Calculated properties

formula; space group; system; experiment; theory; remark; result
Ca1 F8 Hg3; Pm-3m, no. 221; -; -; LDA; -; electron effective mass 0.37 m0
Ga5NP4; Imm2; -; -; PBEsol; doubtful: the gap is so narrow that the bands may be inverted; direction-averaged hole mass mh (harmonic mean) 0.335 m0
B2 NiMn; Pm-3m, no. 221; -; -; LDA; -; net magnetic moment μ 2.15 μB per atom
magnesium monoxide; Cmc21, no. 36; -; MgO (Fm-3m): bulk modulus = 163 GPa (300 K, adiabatic); r2SCAN; -; bulk modulus K 124 GPa
Ga1 In1 S2; Cm, no. 8; -; -; rev-vdW-DF2; -; "direction-averaged hole mass mh (harmonic mean) 0.393 m0; Hill-averaged shear modulus GH 21.41 GPa; VRH-averaged elastic modulus E 52.79 GPa; Hill-averaged Poisson ratio 0.233"
Ga1 In1 Ir2; P4/mmm, no. 123; -; -; vdW-DF-cx; -; calculated bandgap energy 0.00 eV
trirutile zinc tantalate; -; -3% [001] uniaxial strain; unstrained ZnTa2O6 (Pbcn): volume = 11.32 Å³/atom (diffraction); r2SCAN; -; average volume per atom 11.4 Å^3/atom
Al1 H2 K1; Cmcm, no. 63; -; -; r2SCAN; -; average volume per atom 19.2 Å^3/atom
Co1 Ir4; I4/m, no. 87; -; -; vdW-DF-cx; -; "density of states N(E) averaged over approximately EF ± 0.4 eV 1.165 states/eV per atom; spin polarization around the Fermi energy -3.46 %; largest atomic spin magnetic moment 1.186 μB"
Al1 As1 Ga3 N3; Pm, no. 6; +1.2% biaxial strain parallel to (001); -; mBEEF; -; density of states N(E) averaged over approximately EF ± 0.2 eV 0.035 states/eV per atom
Hf3 O2 Ti1 Zr2; Imm2, no. 44; -; -; PBEsol; -; "density of states N(E) averaged over approximately EF ± 0.4 eV 0.518 states/eV per atom; Hill-averaged shear modulus GH 83.09 GPa; VRH-averaged elastic modulus E 210.1 GPa; highest phonon frequency at q = 0 for the cell used in the calculation 543.1 cm^-1; ZrTi2O–ZrHf2O mixing energy (Cmmm endmembers as reference) 9.807 meV atom⁻¹; Hill-averaged Poisson ratio 0.264"
Ba3MgO; Pm-3m; -; -; r2SCAN; without LO-TO splitting; highest Γ-point phonon frequency 139 cm^-1
HgZn4S5; I-4m2; -; -; PET-MAD-S 1.6+D3(BJ) (machine-learned potential); -; formation energy -0.89 eV atom⁻¹
Ge1 Si1 Ti2; Amm2, no. 38; -; -; r2SCAN; -; electron-phonon resistivity at 300 K 25.5 uOhm cm
Ba1 Ca2 O3; Immm, no. 71; using the BaSr2O3 cell parameters; -; PBEsol; -; softest optical mode frequency at q = 0 (negative if unstable) -155.2 cm^-1
Cu1 In1 Sn1; P42/mmc, no. 131; -; -; PET-OMat-S (machine-learned potential); -; formation energy -0.01 eV atom⁻¹
Pt1 V4 Zn1; P4/mmm, no. 123; -; -; PBEsol; without LO-TO splitting; highest Γ-point phonon frequency 315 cm^-1
CoSi; Pnma; -2.4% biaxial strain in the (001) plane; -; PBEsol; -; "density of states N(E) averaged over approximately EF ± 0.2 eV 0.490 states/eV per atom; total energy per atom referenced to zero strain 14.51 meV atom⁻¹; direction-averaged in-plane stress σip (positive for tension) -9.018 GPa"
C2 N2 Nb3 Ta1; P-6m2, no. 187; -; -; r2SCAN; -; electron-phonon resistivity at 300 K 41.5 uOhm cm
Fr1 Nb1 S4 Tl2; I-42m, no. 121; -; -; rev-vdW-DF2; doubtful; electron effective mass 1.28 m0
CuAu-ordered GaAlN2; -; -; -; r2SCAN; -; average volume per atom 10.9 Å^3/atom
B2 C2 Mg1; I4/mcm, no. 140; -; -; r2SCAN; -; formation energy -0.12 eV atom⁻¹
Na2ZnSnS4; I-42m; -; -; PET-OMAD-S+D3(BJ) (machine-learned potential); -; average volume per atom 23.6 Å^3/atom
silver aluminium diselenide; P42/m, no. 84; -; AgAlSe2 (I-42d): volume = 23.83 Å³/atom (diffraction); TPSS; -; average volume per atom 32.4 Å^3/atom
As3 Ga7 P3 Sb1; R3m, no. 160; -1.2% [0001] uniaxial strain; -; r2SCAN; -; average lateral strain 0.223 %
Cd1 Li1 P1; R-3m, no. 166; -; -; SCAN+rVV10; doubtful; electron effective mass 0.14 m0
SrSnO3; C2/m; on the lattice of CaSnO3; -; G0W0+BSE; -; BSE refractive index at 589 nm 1.933
Ge2 Si2 Ta1 Ti1; C2/m, no. 12; -; -; MACE-MPA-0 (machine-learned potential); -; "Hill-averaged shear modulus GH 77.01 GPa; VRH-averaged elastic modulus E 195.0 GPa; Hill-averaged Poisson ratio 0.266; longitudinal sound velocity vl (polycrystalline) 5.585 km s⁻¹; vt (polycrystal) 3.154 km s⁻¹; θD^el 420.0 K"
Ag1 Cl6 Cs1 Fr1 In1; F-43m, no. 216; -; -; r2SCAN; -; total (electronic + ionic) dielectric constant 8.4
N3 Sc2 Zr1; Immm, no. 71; -1% [010] uniaxial strain; -; r2SCAN; -; softest optical mode frequency at q = 0 (negative if unstable) 212.1 cm^-1
2H-molybdenum(IV) telluride; -; -1% [0001] uniaxial strain; unstrained MoTe2 (P63/mmc): smallest direct gap = 1.03 eV (room-temperature photoluminescence); DD-r2SCANH; -; calculated minimum vertical band gap 1.343 eV
KNaMg2Si4O10F2; C2/m; -4.5% uniaxial strain along [100]; -; PBEsol; -; "softest optical mode frequency at q = 0 (negative if unstable) 73.16 cm^-1; mean clamped-ion dielectric constant 2.498; polarization-averaged long-wavelength refractive index 1.581"